Compound & Space group & Case & Method & Remark & Theoretical largest energy gap near the Fermi level [eV] & Theoretical energy of the lowest unoccupied state relative to the highest occupied state [eV] & observed \\
\hline
phenacite-type Ge3N4 & - & - & hybrid DFT (HSE06) & - & 3.236 & 3.236 & - \\
ordered Ge0.25Si0.75O2 & Cmmm, no. 65 & antimony substituting for silicon (site 1 of 2), site fraction 1/6 & hybrid DFT (HSE06) & - & 3.308 & 0.000 & - \\
Ge4S2TeSe & Pm & neutral Ge-on-Se antisite, 32-atom cell & hybrid DFT (HSE06) & - & 0.446 & 0.259 & - \\
ordered Ge1.5Si1.5N4 & P-6, no. 174 & - & HSE06@PBE & - & 4.772 & 4.772 & - \\
MoSSe & P-6m2, no. 187 & - & GFN1-xTB (tight binding) & doubtful: it relaxed to a cell whose proportions differ from the given one's by over 8% & 0.523 & 0.523 & MoSSe (P3m1): optical gap 1.68 eV (film, 1 layer, photoluminescence) \\
ordered Ba0.75Sr0.25O & Pm-3m, no. 221 & - & DFT-PBE & - & 2.230 & 2.230 & - \\
Sn2HfGeN4 & Cm, no. 8 & vanadium substituting for germanium, site fraction 1/4 & SCAN & - & 0.837 & 0.210 & - \\
Y2GeI2 & R-3m, no. 166 & - & r2SCAN+D3(BJ) & - & 0.347 & 0.347 & - \\